r²SCAN run on 6H-ZnS in P63mc, Se substituting for S (site 1 of 3), 1 in 24 finished: computed widest gap near the Fermi level = 2.644 eV, computed gap between filled and empty levels = 2.644 eV [measured: undoped ZnS (6H, P63mc): band gap = 3.84 eV]
GW (G0W0@HSE06) run on H6AlO4I in C2/c, Ga substituting for Al, 1 in 4 finished: computed widest gap near the Fermi level = 7.148 eV, computed gap between filled and empty levels = 7.148 eV
LDA run on ZrBaAs2O8 in P-3, bismuth-on-arsenic substitution, 1 in every 6 substituted finished: computed widest gap near the Fermi level = 2.212 eV, computed gap between filled and empty levels = 1.864 eV
M06-SX run on Cd3Mg3S5Te in Cm, phosphorus-on-sulfur substitution (site 3 of 5), 1 in every 15 substituted (remark: doubtful) finished: computed widest gap near the Fermi level = 1.733 eV, net spin moment of the cell = 1 μB
HSE run on Hg2Zn2S3Se in Pm, neutral S vacancy (site 2 of 3), 32-atom cell finished: computed widest gap near the Fermi level = 1.610 eV, computed gap between filled and empty levels = 1.610 eV
r²SCAN run on Al5InP2As4 in P1, neutral arsenic vacancy (site 3 of 4), 24 atoms per supercell (remark: doubtful: the moment doesn't fit the electron count, so bands are partly filled on this k-mesh) finished: computed widest gap near the Fermi level = 0.725 eV, computed gap between filled and empty levels = 0.000 eV
HSE run on RuBa3NaO6 in R-3c, cesium-on-barium substitution, 1 in every 12 substituted (remark: not the ground state) finished: computed widest gap near the Fermi level = 1.813 eV, net spin moment of the cell = 11 μB, largest spin moment on one atom = 1.817 μB
HSE run on VCaRbCl6 in P312, neutral vanadium interstitial, 27 atoms per supercell (remark: doubtful) finished: computed widest gap near the Fermi level = 3.065 eV, computed gap between filled and empty levels = 3.065 eV, net spin moment of the cell = 5 μB, largest spin moment on one atom = 2.468 μB
HSE run on BaGeP2 in I-42d finished: computed widest gap near the Fermi level = 1.183 eV, computed gap between filled and empty levels = 1.183 eV
DD-PBE0 run on K3YCl6 in R-3, O substituting for Cl, 1 in 24 finished: computed widest gap near the Fermi level = 6.591 eV, computed gap between filled and empty levels = 6.591 eV, net spin moment of the cell = 1 μB, largest spin moment on one atom = 0.749 μB
HSE run on zircon-type ScVO4 in I41/amd, In substituting for Sc, 1 in 8 finished: computed widest gap near the Fermi level = 4.307 eV, computed gap between filled and empty levels = 4.307 eV [measured: undoped ScVO4 (I41/amd): optical gap = 3.49 eV (77 K, lowest band of the luminescence excitation spectrum)]
r2SCAN+rVV10 run on CrNaCs2F6 in Fm-3m finished: computed widest gap near the Fermi level = 3.533 eV, computed gap between filled and empty levels = 3.533 eV
HSE run on chalcopyrite-type ZnSiP2, tin-on-silicon substitution, 1 in every 8 substituted finished: computed widest gap near the Fermi level = 1.986 eV, computed gap between filled and empty levels = 1.986 eV [measured: undoped ZnSiP2 (I-42d): band gap = 2.07 eV (experimental pseudodirect gap quoted from Landolt-Börnstein)]
optB86b-vdW run on chalcopyrite MgGeP2, silicon-on-germanium substitution, 1 in every 10 substituted finished: computed widest gap near the Fermi level = 1.440 eV, computed gap between filled and empty levels = 1.440 eV [measured: undoped MgGeP2 (sphalerite, F-43m): band gap = 2.0 eV]
HSE06+D3(BJ) run on In3Se2S in C2/m finished: computed widest gap near the Fermi level = 1.825 eV, computed gap between filled and empty levels = 1.825 eV
HSE run on ordered CsCl0.75Br0.25 in I4/mmm, neutral antisite chlorine on the bromine sublattice, 32 atoms per supercell finished: computed widest gap near the Fermi level = 5.871 eV, computed gap between filled and empty levels = 5.871 eV
DD-r2SCANH run on Ta2O5 in Cmmm finished: computed widest gap near the Fermi level = 4.343 eV, computed gap between filled and empty levels = 4.343 eV [measured: Ta2O5 (phase not stated): band gap = 4.0 eV (n-type)]
HSE run on CuAsO4 in C2/c, neutral Cu-on-As antisite, 36-atom cell finished: computed widest gap near the Fermi level = 1.950 eV, computed gap between filled and empty levels = 1.950 eV, net spin moment of the cell = 4 μB, largest spin moment on one atom = 0.941 μB
HSE run on ordered InP0.25As0.25Sb0.5 in I-42m finished: computed widest gap near the Fermi level = 0.216 eV, computed gap between filled and empty levels = 0.216 eV
HISS run on ordered Sn0.75Ge0.25O2 in C222, neutral oxygen vacancy (site 2 of 3), 36 atoms per supercell finished: computed widest gap near the Fermi level = 2.480 eV, computed gap between filled and empty levels = 2.480 eV
rVV10 run on ordered MoS0.5SeTe0.5 in R3m, neutral antisite sulfur on the tellurium sublattice, 24 atoms per supercell finished: computed widest gap near the Fermi level = 0.421 eV, computed gap between filled and empty levels = 0.421 eV
HSE run on FeLaCa2O6 in R-3, neutral antisite calcium on the lanthanum sublattice, 40 atoms per supercell (remark: not the ground state) finished: computed widest gap near the Fermi level = 1.509 eV, computed gap between filled and empty levels = 0.000 eV, net spin moment of the cell = 13 μB, largest spin moment on one atom = 2.900 μB
r²SCAN run on Mg2Si2PAs3 in C2, In substituting for Mg, 1 in 8 finished: computed widest gap near the Fermi level = 1.364 eV, computed gap between filled and empty levels = 0.000 eV
HSE run on ZnGaNO in Pca21 finished: computed widest gap near the Fermi level = 2.647 eV, computed gap between filled and empty levels = 2.647 eV
DD-RSH-CAM run on Al3In4P2As5 in P1, neutral antisite arsenic on the aluminum sublattice (next to 4 As), 28 atoms per supercell finished: computed widest gap near the Fermi level = 0.480 eV, computed gap between filled and empty levels = 0.480 eV
r2SCAN0 run on β-Al2TiO5 in Cmcm, Ru substituting for Ti, 16.7% Ru finished: computed widest gap near the Fermi level = 3.440 eV, computed gap between filled and empty levels = 3.440 eV, net spin moment of the cell = 2 μB, largest spin moment on one atom = 1.314 μB
HSE run on CdBa2S3 in Pnma, strontium-on-barium substitution (10-fold site), 1 in every 16 substituted finished: computed widest gap near the Fermi level = 3.167 eV, computed gap between filled and empty levels = 3.167 eV
PBE0 run on alpha-rhombohedral B, substitutional beryllium dopant (6-fold site), x_Be = 2.08% (remark: doubtful) finished: computed widest gap near the Fermi level = 1.283 eV, computed gap between filled and empty levels = 1.283 eV [measured: undoped B (β (rhombohedral), R-3m): band gap = 1.6 eV]
HSE run on AgAlSiO4 in I-4, Ge substituting for Al, 1 in 5 finished: computed widest gap near the Fermi level = 3.635 eV, computed gap between filled and empty levels = 0.000 eV
HSE run on AgAlGeS4 in I-4, neutral S vacancy, 35-atom cell finished: computed widest gap near the Fermi level = 3.033 eV, computed gap between filled and empty levels = 3.033 eV
DSH run on Zn3Cd3S4Te2 in P3m1 finished: computed widest gap near the Fermi level = 1.733 eV, computed gap between filled and empty levels = 1.733 eV
HSE run on ordered AgBr0.75I0.25 in I-42m, neutral antisite bromine on the iodine sublattice, 32 atoms per supercell finished: computed widest gap near the Fermi level = 2.427 eV, computed gap between filled and empty levels = 2.427 eV [measured: undoped AgBr0.75I0.25 (alloy, Fm-3m): band gap = 2.45 eV (4.2 K, analysis of the indirect optical absorption edge)]